Task: estimate the SCAN result for chalcopyrite MgSiAs₂ (space group I4̄2d) (+0.75% shear strain between [100] and [001]).
Answer: calculated minimum direct band gap 1.487 eV
In the lab, unstrained MgSiAs2 (I-42d) shows a band gap of 1.83 eV.

Q: What does evGW0@r2SCAN give for triclinic C₁₀H₁₀O₄Te₂ (space group P1̄) (at 0.5 GPa)?
A: The calculated minimum direct band gap is 5.053 eV.

Q: What does PBEsol0 give for Ca3Nb2O8 (space group R-3m)?
A: The calculated minimum direct band gap is 6.413 eV.

Task: estimate the GW (G₀W₀@r2SCAN) result for a nanosheet of Cl2 Nb1 Se2 (-2% uniaxial strain in its plane, at right angles to a shortest lattice vector).
Answer: calculated minimum direct band gap 3.118 eV

Task: estimate the LC-ωPBE result for monoclinic C₁₀H₈N₂S₂ (space group P2₁/c) (at 1.5 GPa).
Answer: calculated minimum direct band gap 8.658 eV

Q: What does N12 give for rhombohedral F2 H1 Na1 (space group R3̄m)?
A: The calculated minimum direct band gap is 7.748 eV.

Q: What does HSE06+D3(BJ) give for VOCl3 (space group Aem2)?
A: The calculated minimum direct band gap is 3.919 eV.

Q: What does hybrid DFT (HSE06) give for monoclinic Al1 As2 In6 P5 (space group Cm)?
A: The calculated minimum direct band gap is 1.385 eV.

Q: What does evGW@r2SCAN give for Rb2SBr4 (space group I4/mmm)?
A: The calculated minimum direct band gap is 5.186 eV.

Q: What does DFT (LDA) give for rhombohedral C₃H₁₂AlN (space group R3m) (+3.6% biaxial strain in the (11-20) plane)?
A: The calculated minimum direct band gap is 5.008 eV.

Q: What does rVV10 give for BiSbSeTe2 (space group R3m) (remark: doubtful: the gap is so narrow that the bands may be crossed or inverted)?
A: The calculated minimum direct band gap is 0.116 eV.

Task: estimate the DFT (r2SCAN) result for orthorhombic As1 In1 O4 (space group C222₁).
Answer: calculated minimum direct band gap 3.354 eV

Q: What does HISS give for rhombohedral mercury iodide HgI₂ (space group R3̄m)?
A: The calculated minimum direct band gap is 2.237 eV.
As measured, HgI2 (tetragonal, P42/nmc) has a band gap of 2.2 eV.

Q: What does SCAN give for wurtzite GaP (space group P6₃mc) (+3.38% shear strain between [1-100] and [11-20])?
A: The calculated minimum direct band gap is 1.560 eV.
Measurements on GaP (P63mc) find a band gap of 2.19 eV (nanostructure, film, 10 K, photoluminescence excitation).

Q: What does r2SCANh give for Pb2CdSnS4 (space group R3m) (on the lattice of Pb2CdSnSe4)?
A: The calculated minimum direct band gap is 1.678 eV.

Q: What does PBEsol0 give for orthorhombic Be1 Hg3 S3 Te1 (space group Amm2)?
A: The calculated minimum direct band gap is 1.385 eV and the median photon energy hν for optical transitions is 5.513 eV.

Task: estimate the hybrid DFT (HSE06) result for orthorhombic Bi1 La2 O4 Te2 Y1 (space group Amm2) (-3% uniaxial strain along [010]).
Answer: calculated minimum direct band gap 1.963 eV

Q: What does BLYP give for CuAlTe2 (space group I-42d) (+3% biaxial strain in the (001) plane)?
A: The calculated minimum direct band gap is 1.145 eV.
Experiment gives unstrained CuAlTe2 (I-42d) a band gap of 2.06 eV.

Q: What does rVV10 give for rhombohedral Bi1 F1 O1 (space group R3̄m)?
A: The calculated minimum direct band gap is 2.913 eV.
When Bi1 F1 O1 (P4/nmm) is measured, the band gap is 3.4 eV.

Task: estimate the PBEsol+D3(BJ) result for monoclinic Ag3 Cd2 Cu1 Ge2 S4 Se4 (space group C2) (remark: doubtful: the gap is so narrow that the bands may be crossed or inverted).
Answer: calculated minimum direct band gap 0.132 eV

Task: estimate the hybrid DFT (HSE06) result for monoclinic mercury lead tin sulfide HgPb₂SnS₄ (space group C2/m).
Answer: calculated minimum direct band gap 0.782 eV

Q: What does GLLB-SC give for triclinic As1 Ba1 P2 (space group P1̄)?
A: The calculated minimum direct band gap is 1.609 eV.

Q: What does GW (G₀W₀@r2SCAN) give for tetragonal gold indium tin telluride AuInSnTe₄ (space group I4̄)?
A: The calculated minimum direct band gap is 0.913 eV.

Q: What does SCAN give for orthorhombic C2 Ge3 Si3 (space group Pmm2) (-3.6% uniaxial strain along [001]) (remark: doubtful: the gap is so narrow that the bands may be crossed or inverted)?
A: The calculated minimum direct band gap is 0.018 eV.